Computed values

[PBE] TiMo2Si6 (C222), (001) slab, film 13.0 angstroms in thickness: calculated band gap = 0.00 eV
[PBE] In2Sb2Te3Se3, 2D sheet: calculated band gap = 0.37 eV
[PW91] NaTaO3 (R-3): calculated band gap = 4.64 eV; vs lab value: NaTaO3 (orthorhombic, Pnma): band gap = 4.1 eV (direct)
[HSE06@PBE] InGa2Al3Te6, 2D sheet: calculated band gap = 2.39 eV
[HSE06@PBE] zinc-blende SiGe (F-43m), (110) surface, 5.9 Å film, hydrogen-capped: calculated band gap = 2.17 eV; vs lab value: Si0.5Ge0.5 (alloy, amorphous): optical gap = 1.43 eV (film, hydrogenated a-Si,Ge:H, about 50 at.% Ge, magnetron sputtered, Tauc plot)
[LDA] CuAl, (110) film, about 10 Å thick, with Sn for the outermost Al: calculated band gap = 0.00 eV
[LDA] SnSi4C5 (I-4m2): calculated band gap = 1.09 eV
[HSE06] GeBiSbTe4 (R3m), 2D sheet, 1L: calculated band gap = 1.19 eV; vs lab value: bulk GeBiSbTe4 (trigonal, R-3m): band gap = 0.2 eV
[HSE06@PBE] ordered Ga0.5Al0.5N (Pmn21): calculated band gap = 4.02 eV
[PBE] rock-salt LuSe (Fm-3m), (110) slab, film 11.9 angstroms in thickness: calculated band gap = 0.00 eV
[HSE06] BaZn2As2 (Pnma), (010) surface, 8.4 Å film: calculated band gap = 1.47 eV; vs lab value: bulk BaZn2As2 (tetragonal ThCr2Si2-type (beta), I4/mmm): band gap = 0.23 eV (ceramic, four-probe dc conductivity)
[PBE+rVV10L] ZrSnS2Se2 (P2/m), 2D sheet, 3-layer: calculated band gap = 0.00 eV
[HSE06+D3(BJ)] In5GaAs6 (Cm): calculated band gap = 0.20 eV
[optB88-vdW] In (P63/mmc), (10-10) slab, film 11.4 angstroms in thickness: calculated band gap = 0.00 eV; vs lab value: bulk In (phase not stated): band gap = 0 eV (a metal, no gap)
[HSE06@PBE] rutile GeO2 (P42/mnm), (101) slab, film 4.8 angstroms in thickness: calculated band gap = 5.27 eV; vs lab value: bulk GeO2 (rutile, P42/mnm): band gap = 4.68 eV (10 K, optical absorption)
[PW91] PtNiSi2 (Pmn21), (010) slab, film 5.4 angstroms in thickness: calculated band gap = 0.00 eV